First-principles data

According to DFT-PBEsol, tetragonal RhLa₃Se₂ (space group I4/mmm) has an elastic constant C33 of 162.9 GPa, an elastic constant C44 of 25.26 GPa, a Poisson's ratio (Hill average) of 0.307, a longitudinal speed of sound in a polycrystal of 4.054 km/s, a transverse speed of sound in a polycrystal of 2.140 km/s and an elastic Debye temperature of 237.8 K.
At the BEEF-vdW level, ZnGeF6 (space group P-31c) (remark: doubtful: it includes the strain energy of another functional's geometry) shows a formation energy of -2.43 eV/atom.
According to OFR2, orthorhombic CrAs₂ (space group Cmc2₁) has a formation energy of -0.08 eV/atom.
According to r2SCAN+D3(BJ), monoclinic C₂₄H₁₆ (space group P2₁) (remark: doubtful: the cell isn't fully relaxed) has a volume of 9.0 Å³/atom. Experiment gives it a volume of 9.31 Å³/atom (293 K, diffraction).
At the DFT-PBEsol level, orthorhombic Ga₃Hf₂ (space group Cmcm) (uniaxially strained by +1.5% along [010], zero transverse strain) (remark: doubtful) shows an energy relative to the unstrained cell of 2.675 meV/atom.
At the rev-vdW-DF2 level, triclinic C₂₈H₁₄Cl₂N₄ (space group P-1) (+2.25% (001) biaxial strain, out-of-plane dimension fixed) (remark: doubtful: the gap is so narrow that the bands may be crossed or inverted) shows a calculated smallest direct gap of 0.117 eV.
According to DFT-HSE06, tetragonal SnRb₂H₅F (space group I4mm) (uniaxial strain ∥ [100]: +1.5%) has a volume of 18.1 Å³/atom.
At the mBEEF level, PuSb (space group Fm-3m) shows a volume of 29.9 Å³/atom. As measured, it has a volume of 30.15 Å³/atom (diffraction).